1. ordered TaSi0.5Ge0.5 (Pmmm, orthorhombic), at 6 GPa: rSCAN electronic density of states near the Fermi level (within about 0.2 eV) 0.396 states/eV per atom, ⟨vF⟩ 8.341 10⁵ m/s
2. ordered PtSi0.25Ge0.75 (Pm, monoclinic): PET-OMat-S (machine-learned potential) formation energy -0.51 eV/atom
3. TiGe2O6 (C222, orthorhombic): PBE+U computed lowest direct bandgap 4.033 eV
4. LiV2O5 (Pnma): r2SCAN meta-GGA a-axis length 7.613 Å, cell length b 6.559 Å, c lattice constant 7.499 Å, mass per unit volume 3.349 g/cc, average distance from each atom to its closest neighbor 1.732 Å [observed: a = 9.702, b = 3.607, c = 10.664 Å (diffraction, on the paper's own axes)]
5. MgSiO3 (magnesium metasilicate) (C2/m, monoclinic): DFT (PBEsol) (remark: doubtful: it includes the strain energy of another functional's geometry) formation energy -2.79 eV/atom [observed: MgSiO3 (enstatite (orthorhombic), Pbca): formation enthalpy = -1545.6 kJ/mol (298.15 K)]
6. Ga3PAsSb (P3m1, trigonal): DFT (PBEsol) formation energy -0.22 eV/atom
7. NaFe2Ge3O9 (P-1, triclinic): PBE+U formation energy -1.96 eV/atom
8. ordered Hf0.5Zr0.5W2 (F-43m, cubic), +1.5% biaxial strain in the (001) plane: DFT (PBE) electronic density of states near the Fermi level (within about 0.2 eV) 0.437 states/eV per atom, strain energy Es 7.853 meV per atom, mean biaxial stress (tension positive) 4.506 GPa
9. AlB5Sb6 (Amm2, orthorhombic): r²SCAN+D3(BJ) computed energy gap 0.00 eV
10. ordered Bi2Se1.5Te1.5 (Pm, monoclinic): PBE+D3(BJ) mass per unit volume 7.915 g/cc, average distance from each atom to its closest neighbor 2.891 Å, a-axis length 11.83 Å, cell length b 4.229 Å, c lattice constant 12.21 Å, angle β between the conventional lattice vectors a and c 90.78 degrees
11. SrPbTi2O6 (P4/mmm, tetragonal), -2% biaxial strain in the (001) plane: r2SCAN meta-GGA mean atomic volume 11.8 Å^3/atom
12. MgPbZn4S6 (R3m, rhombohedral): DFT (PBEsol) mean atomic volume 22.2 Å^3/atom
13. Co3Ni2Si10 (C2/m), +1% uniaxial strain along [010]: DFT (PBE) mean atomic volume 13.0 Å^3/atom
14. PtPdSi2 (Pmc2_1, orthorhombic), +2.4% biaxial strain in the (010) plane: SevenNet-0 (machine-learned potential) mean atomic volume 15.6 Å^3/atom
15. Sb2S3 (diantimony trisulfide) (R-3m, rhombohedral), -0.75% biaxial strain in the (0001) plane: PBE+D3(BJ) minimum optical phonon frequency ω_min at the Γ point (imaginary modes negative) 56.96 cm⁻¹
16. ordered Sn0.5Ge2.5N4 (Pm, monoclinic), -3.6% biaxial strain in the (001) plane, other dimensions held: DFT (PBEsol) strain energy Es 36.57 meV per atom, mean biaxial stress (tension positive) -12.84 GPa
17. CaCdCo4O8 (F-43m, cubic): DFT (PBE) (remark: doubtful) hole eff. mass (directional harmonic avg.) 5.409 mₑ
18. Na2Ti2Sb2O (I4/mmm, tetragonal), +3.6% biaxial strain in the (110) plane, other dimensions held: DFT (PBE) electronic density of states near the Fermi level (within about 0.2 eV) 0.512 states/eV per atom, near-EF spin polarization -4.67 %, highest spin magnetic moment among all atomic sites 0.224 μB, strain energy Es 15.67 meV per atom, mean biaxial stress (tension positive) 3.251 GPa
19. Ag6InSn (P4/mmm, tetragonal): DFT-LDA mean atomic volume 17.3 Å^3/atom
20. ordered W0.5Mo0.5N (P6_3/mmc, hexagonal), +1.5% uniaxial strain along [0001], other dimensions held: DFT (PBEsol) electronic density of states near the Fermi level (within about 0.2 eV) 0.376 states/eV per atom, strain energy Es 5.336 meV per atom, uniaxial stress (tension positive) 11.68 GPa
21. SnWS2Se2 (P-6m2, hexagonal): PBE+D3(BJ) mass per unit volume 6.999 g/cc, average distance from each atom to its closest neighbor 2.609 Å, a-axis length 3.307 Å, c lattice constant 13.14 Å, mean distance between the tin site and the 6 closest atoms 2.775 Å
22. rock-salt lanthanum monoselenide (Fm-3m, cubic): DFT-LDA bulk modulus B0 83 GPa [observed: bulk modulus = 74 GPa]
23. ordered Cd0.5Zn0.5Se (Pmc2_1, orthorhombic): DFT (PBE) a-axis length 4.195 Å, cell length b 7.333 Å, c lattice constant 6.910 Å, mass per unit volume 5.245 g/cc, average distance from each atom to its closest neighbor 2.534 Å, smallest separation between any cadmium atom and another atom 2.667 Å
24. ordered ReS0.5Se1.5 (P3m1, trigonal): PBE+D3(BJ) electronic density of states near the Fermi level (within about 0.2 eV) 0.703 states/eV per atom, modulus of rigidity (Hill average) 32.99 GPa, isotropic Young's modulus in the Voigt–Reuss–Hill (VRH) scheme 80.29 GPa, elastic stiffness c11 120.2 GPa, elastic stiffness c12 -9.41 GPa, elastic stiffness c13 33.92 GPa
25. Tl2Ba2CuO6 (TBCCO-2201) (I4/mmm, tetragonal), +1.5% biaxial strain in the (100) plane: DFT (PBE) mean atomic volume 16.8 Å^3/atom [observed: unstrained Tl2Ba2CuO6 (Cmce): volume = 15.87 Å³/atom (diffraction)]
26. K2PtSeS (Pmmm, orthorhombic): DFT (PBE) mean atomic volume 26.7 Å^3/atom
27. Ba2ZrTiO6 (Pmm2, orthorhombic): rigid-ion Morse (force field) (remark: doubtful) mean atomic volume 13.9 Å^3/atom
28. Ti5Ga4 (P63/mcm), -1.6% biaxial strain in the (0001) plane: DFT (PBEsol) mean atomic volume 15.2 Å^3/atom [observed: unstrained Ti5Ga4 (P63/mcm): volume = 16.21 Å³/atom (diffraction)]
29. KBe2BO3F2 (R32), at 15 GPa: DFT (PBEsol) mean atomic volume 8.4 Å^3/atom [observed: KBe2BO3F2 (R32) at ambient pressure: volume = 11.78 Å³/atom (diffraction)]
30. Li8HfO6 (R-3): DFT-LDA mean atomic volume 8.5 Å^3/atom
31. Mn6InSnC2 (P4/mmm): DFT (PBEsol) net magnetic moment μ 0.74 Bohr magnetons per atom
32. LuSi2 (P6/mmm), +1% biaxial strain in the (0001) plane: PBE+D3 electronic density of states near the Fermi level (within about 0.2 eV) 0.526 states/eV per atom, ⟨vF⟩ 7.085 10⁵ m/s, strain energy Es 1.447 meV per atom, mean biaxial stress (tension positive) 1.823 GPa